DFT (PBE) gives Cd3SeTe2 (space group P3m1) (uniaxial [1-100] strain of +0.5%) a strain-induced change in total energy of 0.070 meV atom⁻¹ and a stress along the uniaxial loading direction (positive for tension) of 0.191 GPa.
DFT (PBE) predicts that Ge3Si5C4 (space group Pm) (at 15 GPa) has an average volume per atom of 12.4 Å³ per atom.
DFT (PBE) predicts that Mg4CdZnAs4 (space group Pm) (under biaxial strain of -1.5% in the (100) plane, other dimensions fixed) has an electron effective mass m* of 0.21 m0.
DFT (PBE) predicts that Pb2SiN4 (space group Imma) (remark: doubtful: it includes the strain energy of another functional's geometry) has a formation energy of 0.54 eV/atom.
SevenNet-l3i5 (machine-learned potential) gives LiDy4FeCd2 (space group R-3m) (remark: without LO-TO splitting) a top zone-centre optical mode of 265 1/cm.
DFT (PBE) predicts that Zn3InGaO6 (space group R3m) (uniaxial [0001] strain of +3%) (remark: doubtful: the differences between the cells may be largely numerical noise or rounding) has an electron effective mass m* of 0.16 m0. In the lab, unstrained Zn3InGaO6 (R-3m) shows an electron mass of 0.2 m_e (Seebeck coefficient against carrier density).
DFT (PBEsol) predicts that MgGeTi2O6 (space group R3) has a computed bandgap of 1.54 eV.
EAM (force field) gives PtPdAu2 (space group P2/m) (uniaxial [100] strain of +1.5%) a strain-induced change in total energy of 0.925 meV atom⁻¹ and a stress along the uniaxial loading direction (positive for tension) of 1.233 GPa.